Computed values

compound; space group; system; theory; atomic volume [Å^3/atom]; experiment
trigonal Mg5CdTe6; P31m; -; optPBE-vdW; 34.8; -
tetragonal PbO2; I4_1/amd; -; r2SCAN+D3(BJ); 16.1; PbO2 (P42/mnm): volume = 13.87 Å³/atom (diffraction)
tetragonal TaN; I4_1md; -; r2SCAN meta-GGA; 10.8; TaN (P6/mmm): volume = 11.28 Å³/atom (diffraction)
tetragonal MgY2Cu; P4mm; -; DFT (PBEsol); 23.3; -
trigonal ordered Ca0.5Sr2.5As2; P-3m1; -; r2SCAN meta-GGA; 32.2; -
rhombohedral SnCd3SSe3; R3m; pressure: 1 GPa; rev-vdW-DF2; 23.7; -
AgF; P63/mmc; -; WC; 13.6; AgF (Fm-3m): volume = 14.89 Å³/atom (diffraction)
orthorhombic Co4Pd; Immm; -; GAM; 12.2; -
hexagonal WMoCrC3; P-6; -; r2SCAN meta-GGA; 9.7; -
hexagonal SrHgSn; P6_3mc; -; r2SCAN+rVV10+SOC; 28.3; -
tetragonal RuMo5Al2; P-4m2; -; r2SCAN+D3(BJ)+SOC; 14.7; -
tetragonal W8Hg; I4/mmm; -; CHGNet 0.3.0 (machine-learned potential); 16.5; -
trigonal Al6As5N; P31m; -; PET-OMat-S+D3(BJ) (machine-learned potential); 20.0; -
tetragonal W2Cu3Zn; P4/mmm; -; optB86b-vdW; 13.4; -
trigonal GaInAsSb; P3m1; -; DFT (PBEsol); 28.4; -
InGeCrF6; P3; -; DFT-LDA; 15.0; -
triclinic H3BOF4; P-1; pressure: 6 GPa; r2SCAN+D3(BJ); 7.4; H3BOF4 (P-1) at ambient pressure: volume = 9.84 Å³/atom (diffraction)
hexagonal BaZnGe; P6_3/mmc; -; DFT-LDA; 25.9; volume = 27.68 Å³/atom (diffraction)
tetragonal SrIr2In2; I4/mmm; -; r2SCAN+rVV10; 22.2; -
SiSn; R-3m; +0.5% uniaxial strain along [0001]; MACE-MPA-0 (machine-learned potential); 27.1; -
monoclinic RbAgInF6; C2; -; r2SCAN meta-GGA; 19.2; -
monoclinic AlB2N3; Cm; pressure: 4 GPa; rev-vdW-DF2; 8.5; -
orthorhombic Cu3Ge; -; -0.75% isotropic strain within the (001) plane; HSE06 hybrid DFT; 12.7; -
monoclinic YVOSe2; C2/m; pressure: 2.5 GPa; r2SCAN meta-GGA; 17.5; -
hexagonal Ba3B2Ti3O12; P-62m; -0.8% isotropic strain within the (0001) plane; PET-OMat-S+D3(BJ) (machine-learned potential); 12.8; unstrained Ba3B2Ti3O12 (P-62m): volume = 13.03 Å³/atom (diffraction)
tetragonal Li2CdSnS4; I-42m; -3% isotropic strain within the (001) plane; r2SCAN meta-GGA; 22.2; unstrained Li2CdSnS4 (Pmn21): volume = 22.48 Å³/atom (296 K, diffraction)
trigonal BaLaSn2Ge2; P-3m1; -; r2SCAN meta-GGA; 29.8; -
3R graphite (C); -; +1% axial strain in the [11-20] direction; DFT-LDA; 8.7; unstrained C (R-3m): volume = 8.74 Å³/atom (diffraction)
monoclinic Zn2GeSeS3; Cm; -; PBEsol+D3; 21.0; -
cubic Cd3GeN; Pm-3m; -; r2SCAN meta-GGA; 18.9; -
tetragonal Rb2WOCl5; I4mm; -; r2SCAN meta-GGA; 27.1; -
LaInO3; P63/mmc; +1.2% biaxial strain in the (0001) plane; HSE06 hybrid DFT; 15.8; unstrained LaInO3 (Pnma): volume = 13.97 Å³/atom (295 K, diffraction)